Within HSE06 hybrid DFT, Pt2CoMn in P4/mmm (remark: not the ground state) is found to have a magnetic moment per atom of 1.7 μB/atom. Within HSE12s, SnCo2Mn in Fm-3m is found to have a magnetic moment per atom of 1.8 μB/atom. When it is measured, the saturation moment per atom is 1.27 μB (saturation magnetisation). WTiSi2O8 in Pmm2 ((2,2) superlattice) was studied in r2SCAN meta-GGA, where its magnetic moment per atom equals 0.0 μB/atom. Within DFT (PBEsol), InFe2 in P-3m1 is found to have a magnetic moment per atom of 1.6 μB/atom.